DFT results

Compound  Symmetry  System  Functional  Remark  Result  expt.
SnGeSb₄Te₈  P2/m  -1.5% uniaxial strain along [100]  rev-vdW-DF2  -  volume 31.7 Å³ per atom  -
ordered Ge₀.₂₅Sn₀.₇₅O₂  C2/m  -  MACE-MPA-0 (machine-learned potential)  -  shear modulus (Hill average) 93.10 GPa; Young's modulus (Hill average) 238.6 GPa; Poisson's ratio (Hill average) 0.281; longitudinal speed of sound in a polycrystal 6.844 km/s; transverse speed of sound in a polycrystal 3.777 km/s; elastic Debye temperature 550.3 K  -
ScLaInAlO₆  R3  -  r2SCAN  doubtful  hole mass (harmonic mean over directions) 2.087 m_e  -
3C-SiC  F4̄3m  -  WC  -  computed band gap 1.28 eV  band gap 2.2 eV (3C, bulk)
PbS  P6₃/mmc  -  r2SCAN  -  density 6.126 g/cm³; mean distance to the nearest neighbour 2.886 Å; lattice constant a 4.998 Å; lattice constant c 5.996 Å; mean distance from the Pb site to its 4 nearest neighbours 2.914 Å  PbS (Fm-3m): density 7.61 g/cm³ (298 K)
Pt  Fm3̄m  at 15 GPa  AM05  -  volume 14.3 Å³ per atom  Pt (Fm-3m) at ambient pressure: volume 15.08 Å³/atom (diffraction)
ordered W₀.₇₅Mo₀.₂₅Si₂  C2/m  -1.5% uniaxial strain along [100]  PBEsol  -  density of states within about 0.4 eV of the Fermi level 0.123 states/eV per atom; energy relative to the unstrained cell 4.352 meV/atom; uniaxial stress, positive in tension -6.939 GPa  -
ordered Si₀.₈₇₅Ge₀.₁₂₅  P4̄3m  -  GFN1-xTB (tight binding)  -  bulk modulus 82 GPa  -
Zr₅CuPb₃  P6₃/mcm  +1% biaxial strain in the (0001) plane  MACE-MPA-0 (machine-learned potential)  -  volume 22.6 Å³ per atom  -
Cr3Mn3O8  P-1  -  r2SCAN  -  computed gap between filled and empty bands at the mesh's k-points, which can be wider than the band gap (0 if under 0.1 eV) 0.57 eV  -
3R-MoS2  R3m  at 1 GPa  HSE06@PBE  -  computed band gap 1.17 eV  -
Si₅C₃  R3m  at 2 GPa  r2SCAN  -  density of states within about 0.2 eV of the Fermi level 0.265 states/eV per atom  -
Pb2Si4As3P3  -  sheet, on the lattice of Si4Ge2As3P3  LDA  doubtful  ionization potential 5.02 eV  -
ilmenite CdSnO₃  -  +2.4% uniaxial strain along [0001], other dimensions held  LDA  -  mean electron effective mass 0.15 electron masses  -
L10 NiCu  -  -  PBEsol  doubtful  density of states within about 0.2 eV of the Fermi level 1.141 states/eV per atom  -
Mg₁₀ZnPb  P6̄2m  +1.5% biaxial strain in the (0001) plane  SevenNet-0 (machine-learned potential)  -  energy relative to the unstrained cell 1.204 meV/atom; mean in-plane stress, positive in tension 0.583 GPa  -
TiMoVN₃  Imm2  -  r2SCAN  -  density 6.925 g/cm³; mean distance to the nearest neighbour 2.066 Å; lattice constant a 2.954 Å; lattice constant b 4.214 Å; lattice constant c 9.122 Å; mean distance from the Mo site to its 6 nearest neighbours 2.161 Å  -
ordered Sn₀.₇₅Si₀.₂₅O₂  C2  -  PBEsol  without LO-TO splitting  highest zone-center phonon frequency 856 cm⁻¹  -
YPbPI₂  P6̄m2  at 2 GPa  PBE+D3(BJ)  without LO-TO splitting  highest zone-center phonon frequency 373 cm⁻¹  -
HfGeO₄  P4̄2₁m  -  r2SCAN  -  bulk modulus 235 GPa  HfGeO4 (I41/a): bulk modulus 242 GPa (high-pressure angle-dispersive powder X-ray diffraction)
ordered SnS₁.₂₅Se₀.₇₅  Cm  -3% biaxial strain in the (001) plane, other dimensions held  PBEsol  -  mean distance to the nearest neighbour 2.586 Å; shortest distance from Sn to its first shell of neighbours 2.552 Å; longest distance from Sn to its first shell of neighbours 2.684 Å  -
MgCdZnO3  P21  +3% biaxial strain in the (001) plane  r2SCAN  doubtful  hole mass (harmonic mean over directions) 1.563 m_e  -
YHg  Pm3̄m  -  PET-OMAD-S (machine-learned potential)  -  bulk modulus 67 GPa  -
WMoO6  P21  -  PBEsol  -  lattice constant a 3.900 Å; lattice constant b 7.602 Å; lattice constant c 7.427 Å; density 5.667 g/cm³; mean distance to the nearest neighbour 1.786 Å; β of the conventional cell 90.02 °  -